Computed values

| Crystal | Space group | experimental value | Functional | Formation energy [eV/atom] |
|---|---|---|---|---|
| La2EuAl2O7 | I4/mmm | - | DFT (r2SCAN) | -3.50 |
| ZrMo2 Laves phase | - | formation enthalpy -17.4 kJ/mol, or -0.06011 eV/atom (powder, high-temperature direct synthesis calorimetry) | DFT (r2SCAN) | -0.13 |
| CsSnF3 | R3m | - | DFT (r2SCAN) | -2.66 |
| CaMg5Pd2 | Amm2 | - | DFT (r2SCAN) | -0.41 |